{"formula": "hexagonal TiCoGe", "sg": "P-62m", "xc": "PBEsol+DMFT", "largest screened d-shell local moment in the paramagnetic phase [μB]": 0.247, "highest instantaneous on-site magnetic moment of the d electrons [μB]": 1.613, "quasiparticle mass enhancement factor m*/mb": 1.378}
{"formula": "tetragonal Ti4Al3Ag", "sg": "I4/mmm", "xc": "RPA@r²SCAN", "energy relative to the composition-weighted average of TiAl and TiAg in their P4/mmm forms [meV/atom]": -13.59}
{"formula": "rhombohedral Ba2AuO2I", "sg": "R-3m", "xc": "r2SCAN", "formation enthalpy [eV per atom]": -2.17}
{"formula": "tetragonal ZrIr2In", "sg": "P4/mmm", "xc": "LAK", "remark": "doubtful", "average electron speed at the Fermi level [10⁵ m/s]": 6.512}
{"formula": "MoP2", "sg": "C2/m", "case": "+3% biaxial strain in the (001) plane, other dimensions held", "xc": "HSE06", "N(E) within ~0.2 eV of EF [states/eV per atom]": 0.164, "elastic strain energy [meV/atom]": 35.31, "average of the two in-plane principal stresses (tension taken as positive) [GPa]": 12.24}
{"formula": "monoclinic Fe2Co", "sg": "C2/m", "xc": "HSE06", "N(E) within ~0.4 eV of EF [states/eV per atom]": 0.267, "spin polarization ratio near the Fermi energy [%]": -12.91, "largest local magnetic moment (spin contribution) [μB]": 3.201}
{"formula": "monoclinic Ba2Au2Ag2Sn3Ge", "sg": "C2", "xc": "HISS+SOC", "V/N [Å^3/atom]": 25.5}
{"formula": "BaCrF6", "sg": "R-3m", "case": "at 8 GPa", "experiment": "BaCrF6 (R-3m) at ambient pressure: volume = 13.83 Å³/atom (diffraction)", "xc": "r²SCAN+rVV10", "V/N [Å^3/atom]": 12.4}